Calculated properties

CoWP(001) surface (Pnma), film thickness 10.1 Å by r²SCAN+rVV10 (remark: doubtful: it includes the strain energy of another functional's geometry) → surface energy 2.91 J/m2
CdZnCl4 (C2/m), nanosheet, 2-layer slab by PBE+D3(BJ) → mean distance to the nearest neighbour 2.513 Å, height between the outermost atoms 8.762 Å, mean spacing of the layers 5.881 Å
SnC (P63mc) by HSEsol → theoretical widest gap near the Fermi level 1.698 eV, theoretical gap between filled and empty levels 1.698 eV
BaNi2As2(001) surface (C2/m), film thickness 7.8 Å by GGA-PBEsol → surface energy 0.73 J/m2
LiNiP2O7 (C2), neutral vacant oxygen site (Va(O)) (site 2 of 4), 33-atom host supercell by GGA-PBEsol → density of states within about 0.4 eV of the Fermi level 0.389 states/eV per atom, spin polarisation near the Fermi level -48.70 %, net spin moment of the cell 4.668 μB, largest spin moment on one atom 1.668 μB
ilmenite CdSnO3 (R-3), (11-20) surface, 11.0 Å film by r²SCAN → mean distance to the nearest neighbour 2.065 Å, distance between the film's outermost nuclei 10.08 Å, shortest distance between two atoms 1.986 Å
SrPbHf2O6 (I-42m), V substituting for Hf, 1 in 8 by GGA-PBE → net spin moment of the cell 1 μB, largest spin moment on one atom 1.060 μB
PbSe (Cmcm), nanosheet, 1 layer thick by optB88-vdW → electron affinity 3.32 eV [measured: PbSe (Fm-3m): electron affinity = 4.2 eV]
RhPt (P4/mmm) by r²SCAN → volume 14.5 Å³/atom
fluorite CdF2(110) surface (Fm-3m), film thickness 5.8 Å by HSE06@PBE → theoretical smallest direct gap 4.941 eV [measured: bulk CdF2 (Fm-3m): smallest direct gap = 8.7 eV]
In2Ga2MgCdO8 (Pm) by GGA-PBEsol → mean distance from Mg to its 4 nearest neighbours 1.974 Å, mean distance from Cd to its 4 nearest neighbours 2.160 Å
BiSbSeTe2 (P21/m) by PBE+D3 (remark: doubtful: it includes the strain energy of another functional's geometry) → formation energy -0.24 eV/atom
CdHgS2 (Pmn21), (100) surface, 12.7 Å film by revTPSS → electron affinity 4.48 eV
FeCl2 (R-3m), nanosheet, 4-layer slab by rev-vdW-DF2 → cleavage energy 0.24 J/m2
Ti2CoAl3(110) surface (P4mm), film thickness 6.1 Å by r²SCAN (remark: doubtful: it includes the strain energy of another functional's geometry) → surface energy 1.76 J/m2
MoRe(10-10) surface (R-3m), film thickness 6.4 Å by LDA (remark: doubtful: it includes the strain energy of another functional's geometry) → surface energy 3.39 J/m2
BiSbTe3 (R3m), nanosheet, 1 layer thick by HSE06 (remark: doubtful) → ionization potential 5.43 eV
beta-quartz GeO2 (P6222) by MACE-MPA-0 (machine-learned potential) → volume 16.8 Å³/atom [measured: GeO2 (P42/mnm): volume = 9.26 Å³/atom (diffraction)]
MoRu(11-20) surface (P-6m2), film thickness 4.1 Å by GGA-PBEsol → surface energy 3.00 J/m2
As4S3Se3 (Cm), nanosheet, 2-layer slab by PBE+D3(BJ) → cleavage energy 0.50 J/m2
Na3Ag2Cl5(010) surface (Immm), film thickness 11.0 Å by GGA-PBEsol → theoretical smallest direct gap 2.049 eV
NbMoSe2S2 (P-6m2), bismuth on the sulfur site (Bi(S)), doped with 25% bismuth by LDA → density of states within about 0.4 eV of the Fermi level 0.523 states/eV per atom
KLaHf2O6(100) surface (I-42m), film thickness 8.5 Å by SevenNet-l3i5 (machine-learned potential) → surface energy 1.02 J/m2
monteponite (CdO) by r²SCAN → volume 13.0 Å³/atom [measured: volume = 12.95 Å³/atom (diffraction)]
rhombohedral BiFeO3 by r²SCAN → theoretical widest gap near the Fermi level 1.930 eV, theoretical gap between filled and empty levels 1.930 eV
AlIn5P3As3 (Cm) by PW91 → theoretical band gap 0.27 eV
CdZnO2 (Pmm2), neutral vacant zinc site (Va(Zn)), +1% biaxial strain in the (100) plane of the ordered structure, 32-atom supercell, referenced to the pure elements by SevenNet-l3i5 (machine-learned potential) → formation energy 4.81 eV
OsSe2(001) surface (Pa-3), film thickness 11.9 Å by r²SCAN → ionization potential 4.95 eV
Cu2InGaSe4 (I-4) by GGA-PBEsol → lattice constant a 5.663 Å, lattice constant c 11.33 Å
CoCu3 (C2/c), (001) surface, 7.0 Å film by r²SCAN → magnetic moment 0.46 μB/atom
LiAl3, (111) surface slab, approx. thickness 12 Å, In instead of the outermost Al by PBE+D3 → density of states within about 0.2 eV of the Fermi level 0.384 states/eV per atom
GeTe(001) surface (Pnma), film thickness 6.4 Å by GGA-PBE → mean distance to the nearest neighbour 2.694 Å, distance between the film's outermost nuclei 4.140 Å, shortest distance between two atoms 2.574 Å